First-principles data

- beta-Cr2N: RPA@r2SCAN formation energy per atom -0.39 eV/atom; vs experimental value: formation enthalpy -26.3 kcal/mol (298 K)
- 2H-AgGaO2 (space group P63/mmc): r2SCAN volume 12.0 Å^3/atom; vs experimental value: AgGaO2 (Pna21): volume 13.59 Å³/atom (293 K, diffraction)
- cubic CaGeO3 perovskite (space group Pm-3m): PBEsol volume 10.4 Å^3/atom; vs experimental value: CaGeO3 (Pnma): volume 10.32 Å³/atom (diffraction)
- ZrTiSi2 (space group Pmmm): LDA calculated energy band gap 0.00 eV
- Cs2BaSrSb2 (space group Pmma), superlattice, 2/2 stacking: r2SCAN volume 50.8 Å^3/atom
- Y6Ga2CN (space group P4/mmm), superlattice, 1/1 stacking: PET-MAD-S 1.6 (machine-learned potential) Hill shear modulus 68.86 GPa, VRH-averaged elastic modulus E 166.4 GPa, Poisson's ratio νH in the Hill approximation 0.209, longitudinal sound velocity vl (polycrystalline) 5.973 km/s, transverse acoustic velocity vT in polycrystalline form 3.624 km/s, Debye temperature from elastic constants 424.6 K
- Ba2ZrNbO6 (space group P4/mmm), superlattice, 1/1 stacking: MACE-MPA-0 (machine-learned potential) Hill shear modulus 75.23 GPa, VRH-averaged elastic modulus E 193.2 GPa, Poisson's ratio νH in the Hill approximation 0.284, longitudinal sound velocity vl (polycrystalline) 6.346 km/s, transverse acoustic velocity vT in polycrystalline form 3.485 km/s, Debye temperature from elastic constants 470.3 K
- NaTiS2 (space group P-3m1): LDA D(E) averaged from about 0.4 eV below to about 0.4 eV above EF 0.570 states/eV per atom